First-principles data

Formula & Symmetry & Case & Functional & Remark & Result & measured \\
\hline
Hf2WMo3N6 & P3m1 & - & r²SCAN & - & N(E) within ~0.4 eV of E$_{F}$ 0.345 states/eV per atom & - \\
Bi$_{8}$Se$_{9}$ & #166 & lattice parameters set to Bi$_{8}$Te$_{9}$ values & rev-vdW-DF2 & - & N(E) within ~0.4 eV of E$_{F}$ 0.179 states/eV per atom & - \\
ZrTi$_{3}$Si$_{8}$ & #38 & ε_[100] = -1.5%, uniaxial & r²SCAN & doubtful: the average over energy may be far from the value at the Fermi level itself, and can even change the other way & N(E) within ~0.4 eV of E$_{F}$ 0.271 states/eV per atom & - \\
Rh$_{5}$PtB$_{6}$ & #155 & -1% equibiaxial strain in (0001) & GGA-PBEsol & doubtful & N(E) within ~0.4 eV of E$_{F}$ 0.236 states/eV per atom & - \\
Ag$_{2}$CuIn & #156 & P = 6 GPa & r²SCAN & - & N(E) within ~0.4 eV of E$_{F}$ 0.279 states/eV per atom & - \\
TiTaNb$_{5}$N$_{7}$ & #107 & P = 2 GPa & PW91 & - & N(E) within ~0.4 eV of E$_{F}$ 0.448 states/eV per atom & - \\
RuCo2NiSi8 & C2/m & at 12 GPa & GGA-PBEsol & - & N(E) within ~0.4 eV of E$_{F}$ 0.322 states/eV per atom & - \\
Ag$_{3}$Cu$_{3}$Sn$_{2}$ & #38 & ε = +1% along [010], all other strain components zero & GGA-PBE & - & N(E) within ~0.4 eV of E$_{F}$ 0.267 states/eV per atom; strain energy 0.478 meV atom⁻¹; uniaxial stress (tension positive) 1.054 GPa & - \\
Mo$_{5}$B$_{6}$ & #65 & - & r²SCAN & - & N(E) within ~0.4 eV of E$_{F}$ 0.370 states/eV per atom & - \\
TaSnPt$_{2}$Te$_{8}$ & #10 & - & vdW-DF-C09 & - & N(E) within ~0.4 eV of E$_{F}$ 0.563 states/eV per atom & - \\
V3Sb7 & Im-3m & on the lattice of Mo3Sb7 & LDA & - & N(E) within ~0.4 eV of E$_{F}$ 0.917 states/eV per atom & - \\
CsLaBi$_{2}$O$_{7}$ & #123 & lattice parameters set to CsLaNb$_{2}$O$_{7}$ values & r²SCAN & doubtful & N(E) within ~0.4 eV of E$_{F}$ 0.046 states/eV per atom & - \\
CSn$_{3}$ & #6 & - & GGA-PBEsol & - & N(E) within ~0.4 eV of E$_{F}$ 0.385 states/eV per atom & - \\
W2Mo2SeTe7 & Pm & - & r2SCAN+SOC & - & N(E) within ~0.4 eV of E$_{F}$ 0.248 states/eV per atom & - \\
Ti$_{2}$PtNiSi$_{2}$ & #11 & - & GGA-PBE & - & N(E) within ~0.4 eV of E$_{F}$ 0.509 states/eV per atom & - \\
Pd$_{2}$TeSe$_{3}$ & #4 & ε_[001] = +1%, uniaxial & r²SCAN & - & N(E) within ~0.4 eV of E$_{F}$ 0.551 states/eV per atom & - \\
SnPt$_{2}$Sb$_{2}$Te$_{6}$ & #160 & -1% equibiaxial strain in (0001) & rev-vdW-DF2 & - & N(E) within ~0.4 eV of E$_{F}$ 0.482 states/eV per atom; strain energy 0.691 meV atom⁻¹; mean in-plane stress σ$_{∥}$ (positive = tensile) -0.446 GPa & - \\
CrZr$_{4}$NbN$_{6}$ & #164 & lattice parameters set to CrTi$_{4}$NbN$_{6}$ values & LAK & - & N(E) within ~0.4 eV of E$_{F}$ 0.255 states/eV per atom; spin polarisation in the vicinity of the Fermi level -4.91 %; maximum local spin moment 2.197 Bohr magnetons & - \\
BaCuF$_{4}$ & #36 & - & GGA-PBE & - & N(E) within ~0.4 eV of E$_{F}$ 0.336 states/eV per atom & - \\
CaHgIn$_{10}$ & #191 & - & r²SCAN & - & N(E) within ~0.4 eV of E$_{F}$ 0.456 states/eV per atom & - \\
VSn$_{3}$S$_{8}$ & #10 & ε = +1.5% along [100], all other strain components zero & LDA & - & N(E) within ~0.4 eV of E$_{F}$ 0.357 states/eV per atom; spin polarisation in the vicinity of the Fermi level 36.41 %; maximum local spin moment 0.698 Bohr magnetons & - \\
PdCo & P3m1 & - & LDA & - & N(E) within ~0.4 eV of E$_{F}$ 1.119 states/eV per atom; spin polarisation in the vicinity of the Fermi level -55.81 %; maximum local spin moment 1.917 Bohr magnetons & Co0.5Pd0.5 (alloy, Fm-3m): ordered moment = 1.97 μB (for Co, magnetic diffuse neutron scattering) \\
AgCuAs2S2 & Pmn2_1 & +0.5% biaxial strain in the (001) plane & GGA-PBE & - & N(E) within ~0.4 eV of E$_{F}$ 0.099 states/eV per atom; strain energy 0.231 meV atom⁻¹; mean in-plane stress σ$_{∥}$ (positive = tensile) 0.330 GPa & - \\
Mn$_{3}$Fe$_{3}$O$_{8}$ & #166 & - & GGA-PBE & not the ground state & N(E) within ~0.4 eV of E$_{F}$ 0.855 states/eV per atom; spin polarisation in the vicinity of the Fermi level -16.94 %; maximum local spin moment 3.687 Bohr magnetons & - \\
thiospinel CuTi$_{2}$S$_{4}$ & #227 & +2% equibiaxial strain in (001) & LDA & doubtful & N(E) within ~0.4 eV of E$_{F}$ 0.454 states/eV per atom & - \\
TiS$_{2}$ & #205 & - & PBE+D3(BJ) & - & N(E) within ~0.4 eV of E$_{F}$ 0.523 states/eV per atom; Hill-averaged shear modulus G$_{H}$ 38.20 GPa; E$_{VRH}$ 102.9 GPa; total energy with respect to the Fd$\bar{3}$m structure 258.3 meV atom⁻¹; Poisson's ratio ν$_{H}$ in the Hill approximation 0.347; longitudinal wave velocity of the polycrystalline aggregate 6.777 km/s & - \\
Sr$_{3}$TiRuO$_{7}$ & #107 & - & GGA-PBEsol & - & N(E) within ~0.4 eV of E$_{F}$ 0.276 states/eV per atom; spin polarisation in the vicinity of the Fermi level 4.10 % & - \\
Fe$_{2}$PCl & #99 & lattice parameters set to Mn$_{2}$PCl values & GGA-PBE & - & N(E) within ~0.4 eV of E$_{F}$ 1.094 states/eV per atom; maximum local spin moment 1.919 Bohr magnetons & - \\
Sb2BiClI2 & Pmc21 & - & LDA & - & N(E) within ~0.4 eV of E$_{F}$ 0.206 states/eV per atom & - \\
Ni$_{7}$Si$_{4}$ & #187 & +1% biaxial (0001) strain at constant perpendicular cell length & LDA & - & N(E) within ~0.4 eV of E$_{F}$ 0.478 states/eV per atom; strain energy 4.049 meV atom⁻¹; mean in-plane stress σ$_{∥}$ (positive = tensile) 5.675 GPa & - \\
HfZrN$_{2}$ & #12 & ε_[100] = +3%, uniaxial & optB88-vdW & - & N(E) within ~0.4 eV of E$_{F}$ 0.318 states/eV per atom & - \\
VW$_{4}$Si$_{10}$ & #139 & P = 2 GPa & TPSS & - & N(E) within ~0.4 eV of E$_{F}$ 0.207 states/eV per atom & - \\